Within GFN1-xTB (tight binding), Al4PAs3 in R3m (biaxial ε_∥ = +1%, (0001) plane) is found to have a V/N of 21.9 Å³ per atom. Within PBEsol, Ge2Se3S in Fmm2 is found to have a V/N of 21.0 Å³ per atom. CaO2 in Cmcm was studied in HISS, where its V/N equals 14.1 Å³ per atom. Within rigid-ion Morse (force field), MgZnO2 in Pmmn (biaxial ε_∥ = -0.75%, (100) plane) is found to have a V/N of 9.2 Å³ per atom. Within PBEsol, CuLuS2 in R-3m is found to have a V/N of 17.5 Å³ per atom. When CuLuS2 (Pnma) is measured, the volume is 20.06 Å³/atom (diffraction). Li2CdSnS4 in I-42m (biaxial ε_∥ = -1.5%, (001) plane) was studied in MACE-MPA-0+D3(BJ) (machine-learned potential), where its V/N equals 21.8 Å³ per atom. In the lab, unstrained Li2CdSnS4 (Pmn21) shows a volume of 22.48 Å³/atom (296 K, diffraction). Within r²SCAN, Ta4GaAlC2 in P-6m2 is found to have a V/N of 14.2 Å³ per atom. Al4NP2As in P-4m2 was studied in PET-MAD-S 1.6 (machine-learned potential), where its V/N equals 17.9 Å³ per atom.